DFT results

1. ilmenite lithium metaniobate, (0001) face, 18.9 Å film: B3LYP+D3(BJ)-ATM ionization energy 8.00 eV
2. hexagonal InGaSe2 [P63mc], sheet, 2 layers: HSE06@PBE calculated energy band gap 1.72 eV
3. In2AlSb2As [P3m1], neutral Sb vacancy (next to 4 In), 24-atom cell: DFT-PBEsol (remark: doubtful: the moment doesn't fit the electron count, so bands are partly filled on this k-mesh) total spin moment m_s of the cell 0.662 Bohr magnetons, maximum local spin moment 0.060 Bohr magnetons
4. orthorhombic Al2PAs [Pmn21], (100) face, 5.9 Å film: HSEsol calculated energy band gap 0.91 eV
5. fluorite-type AuIn2: PET-MAD-S 1.6 (machine-learned potential) mean atomic volume 23.7 Å3/atom; vs lab value: volume 22.91 Å³/atom (diffraction)
6. GaAlP2 [R3m], neutral Al-on-P antisite (next to 3 Ga and 1 P), 28-atom cell, from the pure elements: PET-OMat-S (machine-learned potential) formation enthalpy 1.79 eV
7. rhombohedral FePd (iron palladium) [R-3m], Ni_Pd defect, 6.25% Ni: DFT-PBEsol density of electronic states g(E) within roughly 0.4 eV on either side of the Fermi level 0.933 states/eV per atom, spin polarization near the Fermi level -61.43 %, total spin moment m_s of the cell 51.31 Bohr magnetons, maximum local spin moment 2.851 Bohr magnetons
8. RbBaI3 [Pnma]: PET-MAD-S 1.6 (machine-learned potential) formation energy per atom -2.11 eV per atom
9. Ge3Si [Pmm2], Al substituting for Ge (site 3 of 3), under -3% of biaxial strain in the (100) plane ({110} on the underlying cubic axes), 1 in 48: BLYP calculated energy of the lowest unoccupied state relative to the highest occupied state 0.000 eV
10. WMo3N2 [Imm2], (100) surface, 6.3 Å film: DFT-PBE average nearest-neighbor distance 2.080 Å, vertical distance between the film's topmost and bottommost nuclei 4.519 Å, smallest interatomic separation 1.989 Å
11. PtAgCuZn [Pmm2], (110) surface, 8.9 Å film: r²SCAN+D3(BJ)-ATM+SOC density of electronic states g(E) within roughly 0.2 eV on either side of the Fermi level 0.344 states/eV per atom
12. monoclinic NaMgBO3 [C2/c], Vac_Na[0] defect, 36-atom cell: SCAN (remark: doubtful: the moment doesn't fit the electron count, so bands are partly filled on this k-mesh) total spin moment m_s of the cell 0.778 Bohr magnetons, maximum local spin moment 0.072 Bohr magnetons